{"compound": "InGaSb2", "space_group": "Cm", "system": "(010) surface, 14.1 Å film", "method": "AM05", "N(E) within ~0.2 eV of E_F [states/eV per atom]": 0.413}
{"compound": "TiNbGe4", "space_group": "No. 38", "system": "neutral niobium vacancy defect (VNb), 30-atom host supercell", "method": "r2SCAN+D3(BJ)", "N(E) within ~0.4 eV of E_F [states/eV per atom]": 0.365}
{"compound": "PbBr2", "space_group": "No. 166", "system": "nanosheet, 2L", "method": "DFT-PBE", "E_vac − E_CBM [eV]": 4.45}
{"compound": "ordered Ge1.5Si1.5N4", "space_group": "No. 146", "system": "gallium incorporated on the silicon sublattice (GaSi), 1/6 substitution", "method": "PET-OMat-S (machine-learned potential)", "ΔE_sub [eV]": 2.39}
{"compound": "cubic BAs", "space_group": "No. 216", "system": "selenium incorporated on the arsenic sublattice (SeAs), 1/16 substitution", "method": "DFT-PBEsol", "remark": "doubtful", "ΔE_sub [eV]": 1.64}
{"compound": "B2AlN3", "space_group": "I-4m2", "system": "(100) surface, 4.1 Å film", "method": "PET-OMat-S (machine-learned potential)", "γ_surf [J m⁻²]": 2.30}
{"compound": "Hf2PbSi3N8", "space_group": "No. 6", "method": "DFT-PBE", "remark": "doubtful: the cell and its end members may not have kept one structure", "alloy formation enthalpy from the P-6 parent compounds Pb3Si3N8 and Hf3Si3N8 [meV per atom]": 5.646}
{"compound": "TaS2", "space_group": "No. 166", "system": "nanosheet, 2L", "method": "PBE+D3(BJ)", "N(E) within ~0.2 eV of E_F [states/eV per atom]": 0.486}
{"compound": "LiAg(001) surface", "space_group": "No. 141", "system": "film thickness 4.5 Å", "method": "PBE+D4", "remark": "doubtful: it includes the strain energy of another functional's geometry", "γ_surf [J m⁻²]": 0.92}
{"compound": "rhombohedral MoS2", "system": "nanosheet, 3L", "method": "DFT-PBE", "remark": "doubtful", "ionisation energy [eV]": 5.10, "lab value": "MoS2 (2H monolayer, P63/mmc): ionisation energy = 6.02 eV (monolayer, UPS)"}
{"compound": "cubic BN(110) surface", "system": "film thickness 16.7 Å", "method": "DFT (LDA)", "E_vac − E_CBM [eV]": 4.52, "lab value": "BN (cubic, F-43m): electron affinity = -0.3 eV"}
{"compound": "GeAsSe", "system": "gallium incorporated on the germanium sublattice (GaGe) (site 1 of 2) in a sheet, Ga doping level: 12.5%", "method": "DFT-PBE", "electron work function [eV]": 5.55}
{"compound": "Na2InGa3O6", "system": "nanosheet", "method": "HSEsol", "calculated energy gap [eV]": 1.38}
{"compound": "fluorite-type Al2Cu", "space_group": "Fm-3m", "system": "(111) surface, 13.2 Å film", "method": "DFT (LDA)", "remark": "doubtful: it includes the strain energy of another functional's geometry", "γ_surf [J m⁻²]": 1.42}
{"compound": "Si2GeC", "space_group": "No. 115", "method": "GFN1-xTB (tight binding)", "remark": "doubtful: the cell and its end members may not have kept one structure", "alloy formation enthalpy from the F-43m parent compounds SiGe and SiC [meV per atom]": 196.3}
{"compound": "CoNiAl2", "space_group": "P4/mmm", "system": "(110) surface, 6.1 Å film", "method": "DFT-PBE", "average nearest-neighbor distance [Å]": 2.451, "vertical distance between the film's topmost and bottommost nuclei [Å]": 4.274, "separation of the closest pair of atoms [Å]": 2.404}